Computed values

formula & symmetry & theory & result & lab value \\
\hline
monoclinic Ga₂BaAs₂ & P2₁/c & DD-RSH-CAM with spin-orbit coupling & calculated electronic band gap 1.66 eV & - \\
tetragonal PdY₂BaO₅ & P4/mbm & HSE06 & calculated electronic band gap 3.91 eV & - \\
monoclinic MoGeAs & C2/m & r2SCAN & mean atomic volume 16.9 Å3/atom & - \\
orthorhombic Zn₂MgO₃ & Cmc2₁ & HSE06 & calculated minimum direct band gap 3.43 eV & Zn2MgO3 (alloy, P63mc): band gap 3.99 eV (film, optical transmission) \\